According to PBEsol, ordered Ga$_{0.2}$Al$_{0.8}$As$_{0.2}$P$_{0.8}$ (#82) has a formation energy of -0.5 eV atom⁻¹.
At the LDA level, the (11-20) surface of NiAs-type CrSb (P63/mmc) (8.0 Å film) shows a net magnetization of 1.5 μ_B/atom.
According to GFN1-xTB (tight binding), a substitutional phosphorus impurity at the sulfur site (site 3 of 3) in ordered WS$_{1.5}$Se$_{0.5}$ (#8) (substitution level 1/18) (remark: doubtful: it relaxed to a cell whose proportions differ from the given one's by over 8%) has a calculated widest DOS gap near the Fermi level E$_{F}$ of 1.244 eV and a calculated gap between the highest occupied and lowest unoccupied levels of 0.000 eV.
At the PBEsol level, ordered CdS$_{0.5}$Se$_{0.5}$ (11$\bar{2}$0) (#156) (thickness t = 6.3 Å) shows a VBM depth below vacuum of 5.9 eV.
At the LDA level, ilmenite-type magnesium metagermanate (0001) (thickness t = 4.6 Å) (remark: doubtful: it includes the strain energy of another functional's geometry) shows an E$_{surf}$ of 1.3 J/m^2.
According to LDA, Bi$_{2}$MnCa (100) (#129) (thickness t = 4.6 Å) (remark: not the ground state) has a net magnetization of 1.0 μ_B/atom.
According to PBEsol, andalusite (Al$_{2}$SiO$_{5}$) has a length of lattice vector a of 7.798 Å, a cell length b of 7.918 Å and a unit cell dimension c of 5.584 Å. Experiment gives it a = 7.799, b = 7.905, c = 5.559 Å (295 K, diffraction, on the paper's own axes).
At the r²SCAN level, the neutral tantalum vacancy (site 1 of 2) in TiTa$_{3}$C$_{4}$ (#65) (periodic cell with 32 atoms) shows a mean radial shift ⟨Δr⟩ of the defect's first neighbours (negative if inward) of 0.059 Å and a maximum atomic displacement in the host lattice of 0.144 Å.
According to LDA, ordered Mg$_{0.25}$Cd$_{0.25}$Zn$_{0.5}$S (#8) has a volume per atom of 21 A^3/atom.
At the PBEsol level, Al$_{2}$SrSi$_{2}$ (11$\bar{2}$0) (#164) (thickness t = 6.3 Å) shows a mean nearest-neighbour distance of 2.609 Å, an extent of the slab's atomic coordinates along the surface normal of 4.497 Å and a shortest interatomic distance of 2.452 Å.
According to PBE, the (001) surface of HfTa2Si6 (C222) (19.9 Å film) has a near-Fermi-level density of states (DOS, window half-width ≈ 0.2 eV) of 0.391 states/eV per atom.
According to PBE, a (11$\bar{2}$0)-oriented film of ordered Sc$_{0.5}$In$_{0.5}$N (~8 Å thick ({110} of the parent cubic lattice)) has an electron affinity χ of 3.9 eV.